DFT results

compound; space group; case; experiment; functional; result
hexagonal MoZrN2; P-6m2, No. 187; -; -; DFT-PBEsol; density of states within about 0.2 eV of the Fermi energy 0.529 states/eV per atom
CdZnTe2; Pna21; -; -; PET-OMat-S (machine-learned potential); average volume per atom 32.8 Å3/atom
trigonal GeTi4S7Se3; P3m1, No. 156; in the GeSn4S7Se3 lattice; -; r2SCAN+rVV10; "mean NN distance 2.505 angstrom; average distance from the Ti site to its 6 nearest neighbors 2.512 angstrom"
monoclinic Hf3ZrO8; Pm, No. 6; -; -; B3LYP; calculated band gap E_g 5.23 eV
monoclinic Cr3WB4; Pc, No. 7; +1.2% equibiaxial strain in (001); -; DFT-r2SCAN; "longest W–X distance (X = first-shell neighbor) 2.327 angstrom; lattice strain perpendicular to the (001) planes -0.695 %"
hexagonal trinickel nitride; P6322, No. 182; uniaxial [1-100] strain of +1%, laterally clamped; -; r2SCAN+rVV10; calculated band gap E_g 0.00 eV
CoCu5Ni2; I4/mmm; -; -; DFT-r2SCAN; "elastic stiffness c13 158.4 GPa; elastic stiffness c33 217.8 GPa; elastic stiffness c44 108.1 GPa; largest single-site spin moment (m_max) 1.863 Bohr magnetons; Poisson's ratio (Hill) 0.334; polycrystalline longitudinal sound velocity 5.366 km s⁻¹"
orthorhombic calcium scandium oxide; Pnma, No. 62; -; volume 11.80 Å³/atom (diffraction); DFT-PBEsol; average volume per atom 11.5 Å3/atom
Rh3Ru5; P2/m; -; -; DFT-PBEsol; density of states within about 0.2 eV of the Fermi energy 0.973 states/eV per atom
Rb2MgHgF6; Fm-3m; -; -; PBEsol+D3; ΔH_f -2.69 eV atom⁻¹
orthorhombic CoNi; Pnma, No. 62; -; CoNi (Fm-3m): ordered moment 1.8 μB (for Co, neutron diffraction); DFT-r2SCAN; "density of states within about 0.2 eV of the Fermi energy 0.672 states/eV per atom; electron spin polarization in an energy window around E_F -61.13 %; largest single-site spin moment (m_max) 1.990 Bohr magnetons"
rhombohedral MgAl10O16; R3m, No. 160; +1.6% uniaxial deformation along [1-100]; -; DFT-HSE06; "calculated direct gap E_g,dir 6.611 eV; strain-induced change in total energy 2.264 meV/atom; tension-positive uniaxial stress 5.154 GPa"